compound, space group, system, observed, functional, remark, maximum zone-center phonon frequency (no LO-TO splitting) [cm^-1]
Pt2Mo-type VNi2, Immm, -2% uniaxial strain along [100], -, MEAM (force field), doubtful: it relaxed to a cell whose proportions differ from the given one's by over 8%; without LO-TO splitting, 405
AlGa5N6, #8, -, -, PET-MAD-S 1.6 (machine-learned potential), without LO-TO splitting, 744
YLuGa2O6, I-42m, -, -, MACE-MPA-0+D3(BJ) (machine-learned potential), without LO-TO splitting, 763
AlNiMnTa, #216, -, -, SevenNet-0 (machine-learned potential), without LO-TO splitting, 270
MnCuS2, #166, -, -, SevenNet-0 (machine-learned potential), not the ground state; without LO-TO splitting, 237
GaCuSi, #216, -, -, DFT-PBE, without LO-TO splitting, 264
magnesite (MgCO3), #167, +2% biaxial strain parallel to (0001), "unstrained MgCO3 (R-3c): highest zone-centre phonon 1446 cm⁻¹ (single crystal, Raman)", optB88-vdW, without LO-TO splitting, 1389
cubic TiSrO3, -, pressurized to 3 GPa, "TiSrO3 (cubic perovskite, Pm-3m) at ambient pressure: highest zone-centre phonon 546 cm⁻¹ (earlier experimental reports)", DFT-PBEsol, without LO-TO splitting, 551